DFT results

AM05 gives wurtzite CdS in P63mc (+3% uniaxial strain along [11-20]) a calculated electronic band gap of 1.12 eV. Measurements on unstrained CdS (greenockite, P63mc) find a band gap of 2.4 eV.
PW91 predicts that SnWO5 in I4mm has a calculated electronic band gap of 2.26 eV.
vdW-DF2 gives Ba2LaLi3O7 in Pmmm a calculated electronic band gap of 0.00 eV.
LDA gives cristobalite-type BPO4 in I-4 a calculated electronic band gap of 7.39 eV.
PBE predicts that Ga2InN3 in P-3m1 has a calculated electronic band gap of 0.23 eV.
rSCAN predicts that zincblende AlP (+2.4% biaxial strain in the (110) plane) has a calculated electronic band gap of 1.76 eV. Experiment gives unstrained AlP (sphalerite, F-43m) a band gap of 2.5 eV (298 K).
HSE06@PBE gives ZnSe (on the lattice of ZnS) a calculated electronic band gap of 3.15 eV. In the lab, unstrained ZnSe (cubic (Td)) shows a band gap of 2.82 eV (single crystal, direct).
HSE06 predicts that GeSi2O6 in C222 has a calculated electronic band gap of 6.56 eV.
HSE06@PBE gives In2AlAs3 in I-4m2 (-3% uniaxial strain along [110]) a calculated electronic band gap of 0.86 eV.
LDA predicts that omega-WB2 (-0.8% biaxial strain in the (10-10) plane) has a calculated electronic band gap of 0.00 eV. As measured, unstrained WB2 (P63/mmc) has a band gap of 0 eV (metallic, no gap).
HSE06@PBE predicts that Cs2PbSnCl6 in P4/mmm has a calculated electronic band gap of 1.99 eV.
r2SCAN predicts that WMo2 in Fmmm (+2% uniaxial strain along [001], other dimensions held) has a calculated electronic band gap of 0.00 eV.
B3LYP gives SrTiO3 in Amm2 a calculated electronic band gap of 3.85 eV. In the lab, SrTiO3 (cubic perovskite) shows a band gap of 3.3 eV (stated as direct at zone centre).
revPBE gives HfTiCN in R3m (on the lattice of HfZrCN) a calculated electronic band gap of 0.00 eV.
HSE06@PBE gives CdZn2Se3 in P63mc a calculated electronic band gap of 1.70 eV.
PBE gives Y2HfTiO7 in Cm a calculated electronic band gap of 4.27 eV.
vdW-DF2 gives Ti2HfCN2 in P3m1 (-1% biaxial strain in the (0001) plane) a calculated electronic band gap of 0.00 eV.
PBE predicts that Si2C3 in R3m (at 9 GPa) has a calculated electronic band gap of 0.00 eV.
PBEsol predicts that Mg5ZnS6 in C2/m has a calculated electronic band gap of 1.81 eV.
PBE gives Sr3Ru2SnO9 in Cmmm a calculated electronic band gap of 0.00 eV.
PBE+D3(BJ) gives NbWSe4 in P-6m2 (-3.6% biaxial strain in the (0001) plane, other dimensions held) a calculated electronic band gap of 0.00 eV.
GW (G0W0@PBE) predicts that ordered GaAs0.75P0.25 in Cm (-3% biaxial strain in the (001) plane) has a calculated electronic band gap of 1.42 eV. When GaAs0.75P0.25 (alloy, F-43m) is measured, the band gap is 1.72 eV (film, photoluminescence).
PBEsol gives InGaO3 in Cm (-0.8% uniaxial strain along [001]) a calculated electronic band gap of 1.22 eV. Experiment gives unstrained InGaO3 (β-Ga2O3 type, C2/m) a band gap of 3.3 eV (approximate).
B3LYP predicts that CsSnIBr2 perovskite in P4/mmm (-2% uniaxial strain along [110]) has a calculated electronic band gap of 1.46 eV. Measurements on unstrained CsSnIBr2 (alloy, Pm-3m) find a band gap of 1.65 eV (optical absorption onset).
GFN1-xTB (tight binding) gives 3C-SiC (-3% biaxial strain in the (110) plane) a calculated electronic band gap of 1.62 eV. Experiment gives unstrained SiC (β (cubic, diamond-type), F-43m) a band gap of 2.2 eV.
r2SCAN predicts that a nanosheet of HfS2 has a calculated electronic band gap of 1.70 eV.
PBEsol+SOC gives HfSSe in P3m1 (-0.5% biaxial strain in the (0001) plane) a calculated electronic band gap of 0.21 eV.
rev-vdW-DF2 gives GeBi4Te7 in P-3m1 (-0.5% biaxial strain in the (0001) plane) a calculated electronic band gap of 0.43 eV. Experimentally, unstrained GeBi4Te7 (P-3m1) has a band gap of 0.22 eV (0 K).
HSE06@PBE predicts that Ge3Si7 in Cm (+2.4% uniaxial strain along [100]) has a calculated electronic band gap of 0.94 eV. As measured, Si0.7Ge0.3 (alloy, amorphous) has an optical gap of 1.5 eV (film, hydrogenated (a-SiGe:H), Tauc plot).
BLYP gives Ta2NbRu3 in P4/mmm a calculated electronic band gap of 0.00 eV.
HSE06@PBE gives ordered SnS0.5Se1.5 in P3m1 (-1.5% biaxial strain in the (0001) plane) a calculated electronic band gap of 1.10 eV.
r2SCAN gives CdSnO3 in R32 (+1.5% biaxial strain in the (0001) plane) a calculated electronic band gap of 1.10 eV. Measurements on unstrained CdSnO3 (Pnma) find an optical gap of 3.0 eV (at an unstated temperature).